Simulation summary

## Cs2AgAuTiS4 in No. 21, at 0.5 GPa
DFT (r2SCAN) results
frequency of the lowest Γ-point optical mode (negative values denote imaginary frequencies): 26.91 1/cm
orientationally averaged electronic relative permittivity εr,∞: 5.017
directionally averaged long-wavelength refractive index: 2.240

## ordered Nb0.25Ta0.75 in No. 123
DFT-LDA results
remark: without LO-TO splitting
highest optical phonon frequency at Γ: 197 1/cm

## LaAg2Au2 in Immm
DFT (r2SCAN) results
ρ: 11.45 g/cm³
average nearest-neighbor distance: 2.762 Å
unit-cell parameter a: 4.903 Å
length of lattice vector b: 6.630 Å
cell length c: 6.679 Å
average nearest-neighbor distance around Au (CN = 9): 2.999 Å

## intermetallic PtCu2Al in No. 25
PET-OMat-S (machine-learned potential) results
isotropic shear modulus μ (Hill approximation): 57.55 GPa
Hill-averaged Young's modulus: 153.8 GPa
Poisson's ratio (Hill): 0.336
isotropic aggregate VP: 4.639 km/s
aggregate shear-wave velocity VS: 2.306 km/s
Debye characteristic temperature from elastic data: 324.4 K

## Ba2AgAs in R-3m, on the lattice of Ba2AgP
B1WC results
calculated energy band gap: 1.21 eV

## InGaPBi in P3m1
r²SCAN+D3(BJ) results
calculated energy band gap: 0.00 eV

## NbTi2AlB (niobium titanium aluminum boride) in No. 123
hybrid DFT (HSE06) results
calculated energy band gap: 0.00 eV

## Cs2KIrO6 in Fm-3m
hybrid DFT (HSE06) results
enthalpy of formation: -0.79 eV/atom

## BaRuAs in P4/nmm, -1% biaxial strain in the (001) plane
DFT (r2SCAN) results
remark: without LO-TO splitting
highest optical phonon frequency at Γ: 271 1/cm

## cubic ZrO2 in Fm-3m
DFT (r2SCAN) results
volume: 11.0 Å^3/atom
measured: volume = 10.99 Å³/atom (diffraction)

## intermetallic Zr4Au in No. 139
DFT (PBEsol) results
remark: without LO-TO splitting
highest optical phonon frequency at Γ: 209 1/cm

## intermetallic TiIr2Ga in No. 139
DFT (r2SCAN) results
electrical resistivity at 300 K: 16.2 μΩ·cm